DFT results

| formula | space group | case | method | remark | result | experimental value |
|---|---|---|---|---|---|---|
| ReSSe | No. 12 | - | r2SCAN+SOC | - | density of states within about 0.2 eV of the Fermi level 0.769 states/eV per atom | - |
| YTiPO | No. 129 | constrained to the YRuPO lattice | DFT-PBEsol | - | density of states within about 0.2 eV of the Fermi level 0.418 states/eV per atom | - |
| SrCuSi | P63/mmc | - | PET-OMat-S (machine-learned potential) | - | volume 22.8 Å³/atom | - |
| V2TiSiC4 | P3m1 | +2.25% uniaxial strain along [0001] | DFT-PBEsol | - | calculated band gap 0.00 eV | - |
| Zn2Hg2STe3 | No. 160 | - | DFT-r2SCAN | - | volume 29.5 Å³/atom | - |
| ScMn5 | F-43m | - | DFT-PBEsol | not the ground state; without LO-TO splitting | highest zone-center phonon 338 cm-1 | - |
| Ta3Os2RuFe3Zn3 | Imm2 | - | DFT-PBEsol | - | magnetic moment 0.18 μB/atom | - |
| Rh2Cu3 | No. 166 | (0001)-plane biaxial strain: +1% | HSE03 | - | calculated band gap 0.00 eV | - |
| ZrTaRu2 | No. 123 | - | r2SCAN+SOC | - | formation energy -0.54 eV/atom | - |
| MgZn2Ga2O6 | No. 160 | - | DFT-PBEsol | - | hole mass (harmonic mean over directions) 1.337 m_e; shear modulus (Hill average) 49.10 GPa; Young's modulus (Hill average) 133.8 GPa; elastic constant C11 233.8 GPa; elastic constant C12 153.9 GPa | - |
| MoWSi4 | No. 65 | - | optB86b-vdW | - | density of states within about 0.2 eV of the Fermi level 0.085 states/eV per atom | - |
| Au2InO4 | No. 88 | - | SevenNet-0 (machine-learned potential) | doubtful: the cell is unstable against strain in DFT | shear modulus (Hill average) 42.24 GPa; Young's modulus (Hill average) 113.9 GPa; elastic constant C11 205.4 GPa; elastic constant C12 107.6 GPa; elastic constant C13 85.12 GPa; elastic constant C33 172.0 GPa | - |
| Nb2V3Cr | No. 65 | - | DFT-PBEsol | - | volume 14.2 Å³/atom | - |
| MgAg2Te2 | No. 164 | - | DFT-PBEsol | - | bulk modulus 57 GPa | - |
| TiAsPS6 | No. 146 | - | evGW0@PBEsol | - | calculated band gap 2.91 eV | - |
| AuIrS2 | No. 166 | - | DFT-PBEsol | - | elastic Debye temperature 248.4 K | - |
| Al4As3Sb | No. 25 | at 6 GPa | DFT-HSE06 | - | calculated band gap 1.30 eV | - |
| Ca2Rh3In | No. 166 | - | DFT-PBEsol | - | elastic constant C33 202.2 GPa; elastic constant C44 41.51 GPa; Poisson's ratio (Hill average) 0.321; longitudinal speed of sound in a polycrystal 4.858 km/s; transverse speed of sound in a polycrystal 2.495 km/s; elastic Debye temperature 313.4 K | - |
| CaPbO3 | No. 12 | - | DFT-HSE06 | - | calculated band gap 2.07 eV | - |
| Mg3Ga3Si2TaO14 | P321 | - | SevenNet-0 (machine-learned potential) | - | volume 11.5 Å³/atom | - |
| Ca2CuO3 | Immm | - | DFT-PBEsol | - | bulk modulus 123 GPa | - |
| VNi6In | P4/mmm | - | DFT-PBEsol | - | density of states within about 0.2 eV of the Fermi level 0.331 states/eV per atom; shear modulus (Hill average) 99.73 GPa; Young's modulus (Hill average) 257.7 GPa; elastic constant C11 301.7 GPa; elastic constant C12 161.1 GPa; elastic constant C13 160.2 GPa | - |
| TaMoSSe3 | No. 156 | - | r2SCAN+D3(BJ) | - | lowest optical phonon at the zone centre (negative if imaginary) 22.64 cm⁻¹ | - |
| InAl3P4 | No. 115 | at 1 GPa | WC | - | volume 21.3 Å³/atom | - |
| SnC | No. 160 | - | DFT-r2SCAN | doubtful | static dielectric constant 13.3 | - |
| gray Se | - | uniaxial strain ε = +2% along [0001] | rVV10 | without LO-TO splitting | highest zone-center phonon 187 cm-1 | unstrained Se (trigonal, P3121): highest zone-centre phonon 233 cm⁻¹ (vibrational spectroscopy) |
| ScIn3 | No. 139 | - | DFT-r2SCAN | - | resistivity times mean free path, ρλ (in the basal plane) 11.95 10⁻¹⁶ Ω m²; resistivity times mean free path, ρλ (along c) 9.520 10⁻¹⁶ Ω m² | - |
| LaIr3Ge2 | P6/mmm | - | MS-PBEl | - | volume 17.4 Å³/atom | - |
| Sn3Ge2Si3 | No. 8 | - | DFT-r2SCAN | - | formation energy 0.12 eV/atom | - |
| CaSn2S3 | No. 139 | - | mTASK | - | hole mass (harmonic mean over directions) 0.108 m_e; median energy of the optical transitions 3.187 eV | - |
| TiCoZn | No. 63 | - | MACE-MPA-0 (machine-learned potential) | - | lowest optical phonon at the zone centre (negative if imaginary) 92.92 cm⁻¹ | - |
| Sr2ZnO2Cl2 | No. 12 | - | DFT-PBEsol | - | transverse speed of sound in a polycrystal 2.179 km/s; elastic Debye temperature 268.6 K | - |